Computed values

r2SCANh predicts that ZnSnWO6 [Pbcn, No. 60] has a computed bandgap of 4.51 eV.

r2SCANh gives Ti2P4TeSe11 [P1, No. 1] a computed bandgap of 1.81 eV.

hybrid DFT (HSE06) predicts that Pd3Hg5Te [P-4m2, No. 115] has a computed bandgap of 0.00 eV.

DFT (r2SCAN) gives KMnAs [P4/nmm, No. 129] a computed bandgap of 1.33 eV.

hybrid DFT (HSE06) gives SrCa2RuH8 [P-3m1] a computed bandgap of 3.30 eV.

DFT (r2SCAN) predicts that ZnTa2O5 [Amm2, No. 38] has a computed bandgap of 0.00 eV.

DFT (r2SCAN) predicts that TaMoMn3Si [P6_3mc, No. 186] has a computed bandgap of 0.00 eV.

DFT (r2SCAN) gives Ba2Y2S5 [P-1, No. 2] a computed bandgap of 2.30 eV.

DFT (r2SCAN) predicts that FePdAs2Se2 [P2_1, No. 4] has a computed bandgap of 0.33 eV.

DFT (r2SCAN) gives MgTi3O6 [Ia-3, No. 206] a computed bandgap of 0.00 eV.

hybrid DFT (HSE06) gives PbCd3O2(OH)4F2 [P2/m, No. 10] a computed bandgap of 1.85 eV.

DFT (r2SCAN) predicts that ZrTaN3 [P1, No. 1] has a computed bandgap of 2.21 eV.

DFT (r2SCAN) predicts that dicalcium silicate [Fd-3m, No. 227] has a computed bandgap of 2.80 eV.

r2SCAN+rVV10 predicts that Re2RuZn2P3 [Pmc21] has a computed bandgap of 0.00 eV.

DFT (r2SCAN) predicts that Zn2VN3 [Cmc2_1, No. 36] has a computed bandgap of 1.47 eV. Experimentally, Zn2VN3 (alloy, P63mc) has a band gap of 2.15 eV (film, optical transmittance edge).

HSEsol gives Cs4PtAu2 [I-42d, No. 122] a computed bandgap of 2.00 eV.